| crystal | symmetry | experiment | theory | mean atomic volume [Å^3/atom] |
|---|---|---|---|---|
| trigonal AlYMgGe2 | P3m1 | - | DFT-PBEsol | 21.3 |
| orthorhombic AuPdNiTa | F222 | - | EAM (force field) | 15.2 |
| hexagonal Au3Cu | P6_3/mmc | Au3Cu (Pm-3m): volume 17.07 Å³/atom (diffraction) | DFT-PBEsol | 15.7 |
| Na4LiSbO5 | Cm | - | N12 | 12.6 |
| tetragonal Ag4Pt5 | I4/mmm | - | MACE-MPA-0 (machine-learned potential) | 16.4 |
| Rb2InBiI6 | Fm-3m | - | DFT-PBEsol | 47.0 |
| rhombohedral Ti6ZrGe4 | R-3m | - | DFT (r2SCAN) | 16.5 |
| monoclinic V4GaIn3O16 | C2 | - | DFT-PBEsol | 10.7 |